Calculated properties

Crystal; Space group; System; Theory; Remark; Result; lab value
RhCu47Sn16; Cm, no. 8; dilute-limit Rh incorporation; r2SCAN; -; "impurity solution enthalpy -0.65 eV; dopant solution enthalpy ΔH_sol at the solid solubility limit 0.56 eV; dopant relaxation volume 1.6 Å^3; vacancy–solute binding energy Eb -0.04 eV"; -
TiSn2O6; P42/mnm, no. 136; -; DD-r²SCANH with spin-orbit coupling; -; theoretical band gap 4.21 eV; -
AlTaO4; C2/m; -; HSEsol; -; "theoretical smallest direct gap 6.14 eV; theoretical electronic band gap Eg with SOC included 5.78 eV; density 6.53 g cm⁻³; decomposition energy ΔEd (compound minus competing phases) 6 meV per atom"; AlTaO4 (alumotantite, Pbcn): density = 7.47 g/cm³
Ba5MgIr4O18; P1; -; r2SCAN; -; "density 6.98 g cm⁻³; decomposition energy ΔEd (compound minus competing phases) 80 meV per atom; E_coh per atom 5.08 eV atom⁻¹"; -
TaVW (010); Imma, no. 74; -; r2SCAN; -; surface formation energy 3.48 J/m²; -
Ni4Al3Si (211); Im-3m, no. 229; non-spin-polarized; r2SCAN; -; surface formation energy 1.83 J/m²; -
MgNi2Bi4 (001); Cmcm, no. 63; non-spin-polarized; r²SCAN+rVV10; -; surface formation energy 0.30 J/m²; -
CoAs; Pnma; -; r2SCAN; -; B0 162 GPa; bulk modulus = 123 GPa (MnP-type orthorhombic, high-pressure diffraction)
Te3SeO8; P-1, no. 2; -; r²SCAN+rVV10; -; atomic volume 14.6 A^3/atom; volume = 14.64 Å³/atom (diffraction)
ZnBeS2; R3m, no. 160; -; r2SCAN; no self-trapped carrier was found; stabilisation energy of the self-trapped hole relative to the delocalised hole 0.00 eV; -
Ca2LaZn; I4/mmm, no. 139; -; r²SCAN+rVV10; -; "density 3.54 g cm⁻³; decomposition energy ΔEd (compound minus competing phases) 13 meV per atom; E_coh per atom 2.73 eV atom⁻¹; density of states at the Fermi level 0.74 per eV per atom"; -
Li2PdGa; F-43m; (331) surface; r2SCAN; -; surface formation energy 0.91 J/m²; -
BiTeI (bismuth telluroiodide); P3m1, no. 156; -; HSE06+D3; -; E_f -0.37 eV atom⁻¹; formation enthalpy = -82.58 kJ/mol (298 K, EMF data of Aliev and Babanly 2008)
CdO (cadmium oxide); Pm-3m, no. 221; -; r2SCAN; -; "density 8.85 g cm⁻³; decomposition energy ΔEd (compound minus competing phases) 424 meV per atom; E_coh per atom 2.79 eV atom⁻¹; density of states at the Fermi level 0.06 per eV per atom"; "CdO (Fm-3m): density = 8.15 g/cm³ (293 K, crystalline); CdO (rock salt, Fm-3m): cohesive energy = 147.5 kcal/mol, or 3.198 eV per atom"
Tl4As2S5; Cm, no. 8; -; r²SCAN+rVV10; -; atomic volume 26.9 A^3/atom; -
Nb2O5 (niobium(V) oxide); Cmcm, no. 63; (041) surface plane; r2SCAN; -; surface formation energy 0.51 J/m²; -
YGaTeO6; P-31c, no. 163; -; r2SCAN; -; total magnetic moment per atom 0.00 μB per atom; -
EuNiIn5; P4/mmm, no. 123; interstitial H; r2SCAN; -; "E_bind (single H interstitial) -0.53 eV; excess volume of the cell with one added H atom over the pristine cell 5.6 Å^3; difference in total cell magnetic moment (with minus without one interstitial H atom) 0.00 μ_B"; -
LuAgGe (30-31); P-62m, no. 189; -; r2SCAN; -; surface formation energy 1.40 J/m²; -
Hf2Rh3Cd; P-3m1, no. 164; -; r2SCAN; -; "density 12.92 g cm⁻³; decomposition energy ΔEd (compound minus competing phases) -2 meV per atom; E_coh per atom 5.86 eV atom⁻¹; density of states at the Fermi level 0.70 per eV per atom"; -
Ti4In2CN; P-3m1, no. 164; -; r2SCAN; -; E_f -1.01 eV atom⁻¹; -
α-rhodium(III) oxide; -; -; an optimally tuned hybrid (PBE-based, with a spin-orbit correction); -; theoretical energy difference ΔEg between the smallest direct and fundamental band gaps using the optimally tuned (OT) hybrid 0.20 eV; -
Ba4Zr3TiO12; Im-3m, no. 229; -; r²SCAN+rVV10; -; B0 165 GPa; -
1T-titanium ditelluride; -; -; vdW-DF-cx; -; "density 6.52 g cm⁻³; decomposition energy ΔEd (compound minus competing phases) -26 meV per atom; density of states at the Fermi level 0.50 per eV per atom"; density = 6.26 g/cm³ (CdI2 type, X-ray diffraction)